We ran r²SCANh on YInO3 (P63cm) and found that its static permittivity is 12.3. In experiments on YInO3 (P63cm), the static permittivity is 10 (295 K, impedance spectroscopy).

When CsK2Ho(PO4)2 (#164) is calculated with r2SCAN meta-GGA, the static permittivity is 8.4.

We ran r2SCAN meta-GGA on Bi24O33(AsO4)2 (#16) and found that its static permittivity is 44.9.

When Sr3Ga2As4 (#15) is calculated with r²SCANh, the static permittivity is 16.7.

We ran r²SCAN+U, with HSE06's ε∞ on Ca2CuO3 (#71) and found that its static permittivity is 12.7.

We ran r²SCAN+U, with HSE06's ε∞ on K10Co4O9 (#1) and found that its static permittivity is 10.3.

We ran r2SCAN meta-GGA on Ba2Hf7O16 (R-3) and found that its static permittivity is 19.6.

When Sr4Nb2O9 (#14) is calculated with HSE06 hybrid DFT, the static permittivity is 38.3.

We ran HSE06 hybrid DFT on PbTi2O6 (#60) and found that its static permittivity is 40.9.

We ran r²SCAN+U, with HSE06's ε∞ on NaTiF4 (#60) and found that its static permittivity is 6.5.

We ran r²SCANh on SmSbO4 (#2) and found that its static permittivity is 13.8.

We ran r²SCAN+rVV10 on ScSbTe3 (#62) and found that its static permittivity is 26.7.

When Cs2PbO2 (#2) is calculated with r²SCANh, the static permittivity is 8.9.

When Cu2MgSiSe2S2 (#5) is calculated with r²SCANh, the static permittivity is 8.2.

When MgZn2S3 (#36) is calculated with r2SCAN meta-GGA, the static permittivity is 7.7.

When LiAlTe2 (#122) is calculated with r²SCAN+rVV10, the static permittivity is 7.6.

When KTaS5 (#14) is calculated with r²SCANh, the static permittivity is 8.7.

When cubic pyrochlore Y2Ge2O7 is calculated with r2SCAN meta-GGA, the static permittivity is 16.9.

When Sr3VO6 (#36) is calculated with r²SCAN, with HSE06's ε∞, the static permittivity is 10.8.

When NbV3O8 (#8) is calculated with r²SCAN+U, with HSE06's ε∞, the static permittivity is 15.5.

When tialite (Al2TiO5) is calculated with r2SCAN meta-GGA, the static permittivity is 14.3.

When BaLaGa3O7 (#35) is calculated with r2SCAN meta-GGA, the static permittivity is 11.7.

We ran r²SCAN+U+rVV10, with HSE06's ε∞ on MnMoTeO6 (#18) and found that its static permittivity is 17.1.

When ilmenite NaSbO3 (#148) is calculated with r²SCANh, the static permittivity is 7.2.